{"formula": "MnP-type PdSi", "sg": "Pnma", "case": "Zn substituting for Pd, 1 in 16", "xc": "r²SCAN", "mean density of states in a window of roughly ±0.4 eV centred on E_F [states/eV per atom]": 0.286}
{"formula": "intermetallic Fe3RhCo2", "sg": "P4/mmm, #123", "xc": "HISS", "calculated energy band gap [eV]": 0.0}
{"formula": "CdHg2Zn2Te5", "sg": "C2", "xc": "HSE06", "a [Å]": 14.24, "unit-cell edge length b [Å]": 6.397, "cell parameter along the c axis [Å]": 10.07, "ρ_calc [g/cm3]": 6.528, "avg. NN distance r_NN [Å]": 2.716, "lattice parameter β (conventional cell) [degrees]": 134.7}
{"formula": "Ir2CoNiAl4", "sg": "P4/mmm", "xc": "GGA-PBEsol", "mean density of states in a window of roughly ±0.4 eV centred on E_F [states/eV per atom]": 0.414, "spin polarization P close to the Fermi level [%]": 4.24, "largest local spin magnetic moment μ_spin [Bohr magnetons]": 0.257}
{"formula": "BaPd2InAl", "sg": "P4/nmm", "xc": "r2SCAN+rVV10", "formation energy [eV per atom]": -0.7}
{"formula": "intermetallic TaPd3(10-11) surface", "sg": "P63/mmc, #194", "case": "13.2 Å film", "xc": "HSE06", "mean density of states in a window of roughly ±0.2 eV centred on E_F [states/eV per atom]": 0.358}
{"formula": "BaPd2Au", "sg": "R-3m", "case": "(11-20) surface, 11.6 Å film", "xc": "LDA (VWN)", "remark": "doubtful: it includes the strain energy of another functional's geometry", "surface energy γ [J/m2]": 1.1}
{"formula": "intermetallic CaHfCu4Al2", "sg": "P-6m2, #187", "case": "neutral Ca-on-Hf antisite defect (CaHf), 32-atom cell, from the pure elements", "xc": "r2SCAN+SOC", "remark": "doubtful: it includes the strain energy of another functional's geometry", "defect formation energy [eV]": 1.1}
{"formula": "S4Se2Zr3", "sg": "P-3m1, #164", "xc": "BEEF-vdW", "calculated maximum gap around the Fermi energy [eV]": 0.653, "calculated energy of the lowest unoccupied state relative to the highest occupied state [eV]": 0.653}
{"formula": "Ba3IrO7", "sg": "P4/mbm", "case": "(100) surface, 3.9 Å film", "xc": "SevenNet-0 (machine-learned potential)", "surface energy γ [J/m2]": 0.4}
{"formula": "titanium boride Ti3B4", "sg": "Immm, #71", "case": "(100) face, 6.0 Å film", "xc": "GGA-PBEsol", "workfunction [eV]": 4.1}
{"formula": "PtCoO2", "sg": "R-3m", "case": "Ni substituting for Co, 14.3% Ni", "xc": "WC", "mean density of states in a window of roughly ±0.4 eV centred on E_F [states/eV per atom]": 0.377, "spin polarization P close to the Fermi level [%]": 18.65, "net spin magnetic moment per cell [Bohr magnetons]": 1.375, "largest local spin magnetic moment μ_spin [Bohr magnetons]": 1.011}
{"formula": "cesium rubidium cadmium phosphide CsRbCd2P2", "sg": "P-3m1, #164", "case": "neutral Cs-on-Rb antisite defect (CsRb), 24-atom cell, from the pure elements", "xc": "PET-OMat-S (machine-learned potential)", "defect formation energy [eV]": 0.1}
{"formula": "intermetallic Mo2IrCo", "sg": "P4/mmm, #123", "case": "substitutional Mn on the Co site (MnCo), 1 in 8", "xc": "r²SCAN", "mean density of states in a window of roughly ±0.4 eV centred on E_F [states/eV per atom]": 0.731}
{"formula": "BrClPb(110) surface", "sg": "Pnma, #62", "case": "7.8 Å film", "xc": "GGA-PBEsol", "E_vac − E_CBM [eV]": 3.4}
{"formula": "intermetallic La4RuCuAu2", "sg": "Pmm2, #25", "xc": "PET-OMAD-S (machine-learned potential)", "cell volume per atom [Å^3/atom]": 25}
{"formula": "intermetallic Mg5Ag5Zn2", "sg": "C2/m, #12", "case": "neutral missing Mg atom (VMg) (site 2 of 3), 36-atom cell, from the pure elements", "xc": "PET-MAD-S 1.6 (machine-learned potential)", "defect formation energy [eV]": 1.0}
{"formula": "Pb5Sn3S4Se4", "sg": "Pmm2", "case": "Ga substituting for Sn (site 3 of 3), 1 in 6", "xc": "MACE-MPA-0 (machine-learned potential)", "substitutional energy [eV]": 0.3}
{"formula": "Cu2In2STe3", "sg": "C2, #5", "xc": "optPBE-vdW", "ΔH_mix relative to CuInS2 (I-42d) and CuInTe2 (I-42d) [meV/atom]": 17.63}
{"formula": "intermetallic MnGa4", "sg": "R-3m, #166", "xc": "r²SCAN", "mean density of states in a window of roughly ±0.4 eV centred on E_F [states/eV per atom]": 0.246, "largest local spin magnetic moment μ_spin [Bohr magnetons]": 1.965, "experiment": "MnGa4 (cubic PtHg4 type, Im-3m): ordered moment 0.8 μB (for Mn, 1.5 K, neutron powder diffraction)"}
{"formula": "Br2CuLi4N", "sg": "Immm, #71", "xc": "HSE06", "calculated energy band gap [eV]": 2.4}
{"formula": "intermetallic CoCu4", "case": "slab cut parallel to the (0001) plane, about 10 Å thick ({111} on the underlying cubic axes)", "xc": "WC", "net spin moment [μB/atom]": 0.3}
{"formula": "intermetallic TiAl3Ir4Co16", "sg": "P-43m, #215", "xc": "GGA-PBEsol", "net spin moment [μB/atom]": 1.1}
{"formula": "Li4SeO5", "sg": "C2/c", "case": "(001) surface, 11.6 Å film", "xc": "r²SCAN", "E_vac − E_CBM [eV]": 2.3}